First-principles data

We ran PBE+D3 on Mg5ZnO6 [P31m] and found that its calculated widest gap near the Fermi level is 2.913 eV and its calculated gap between filled and empty levels is 2.913 eV.

When Zr3HfO8 [Immm, orthorhombic] is calculated with HSE06@PBE, the calculated widest gap near the Fermi level is 5.563 eV and the calculated gap between filled and empty levels is 5.563 eV.

We ran DFT-PBE on Ba2CuScO4 [P4/mmm] and found that its calculated widest gap near the Fermi level is 2.030 eV and its calculated gap between filled and empty levels is 2.030 eV.

When a neutral Se-on-Te antisite (site 1 of 2) in In2TeSe [Pmn21] (32-atom cell) is calculated with HSE06@PBE, the calculated widest gap near the Fermi level is 0.850 eV and the calculated gap between filled and empty levels is 0.850 eV.

When a neutral vacancy on the oxygen sublattice (V_{O}) (site 2 of 2) in byströmite (magnesium antimonate) (36-atom cell) is calculated with revTPSS, the calculated widest gap near the Fermi level is 0.797 eV and the calculated gap between filled and empty levels is 0.797 eV. Experiment gives undoped MgSb2O6 (P42/mnm) an optical gap of 4.3 eV (powder, optical).

We ran DFT (LDA) on MoWSe2Te2 [P3m1, trigonal] and found that its calculated widest gap near the Fermi level is 0.464 eV and its calculated gap between filled and empty levels is 0.464 eV.

We ran rev-vdW-DF2 on Al2InN3 [Cm, monoclinic] and found that its calculated widest gap near the Fermi level is 1.812 eV and its calculated gap between filled and empty levels is 1.812 eV.

When alpha-cristobalite silica [P41212, tetragonal] is calculated with PBE0@PBE, the calculated widest gap near the Fermi level is 8.169 eV and the calculated gap between filled and empty levels is 8.169 eV. Experiment gives SiO2 (phase not stated) a band gap of 9.0 eV (300 K).

We ran HSEsol on Si4C2SnGe [Pm, monoclinic] and found that its calculated widest gap near the Fermi level is 0.714 eV and its calculated gap between filled and empty levels is 0.714 eV.

When a nitrogen-on-oxygen substitution (N_{O}) (site 5 of 5) in VNbO5 [Cc, monoclinic] (10% N) is calculated with DFT (r2SCAN) (remark: doubtful), the calculated widest gap near the Fermi level is 0.618 eV.

When Ag substituting for Ba in Ba2BiTaO6 [R-3] (1 in 6) is calculated with DFT-PBEsol (remark: doubtful: the moment doesn't fit the electron count, so bands are partly filled on this k-mesh), the calculated widest gap near the Fermi level is 2.285 eV and the calculated gap between filled and empty levels is 0.000 eV. Experimentally, Ba2BiTaO6 (R-3) has a band gap of 3.2 eV (film, 40 nm, optical absorption).

We ran DFT-PBE on InLiCs2Cl6 [Fm-3m, cubic] and found that its calculated widest gap near the Fermi level is 2.850 eV and its calculated gap between filled and empty levels is 2.850 eV.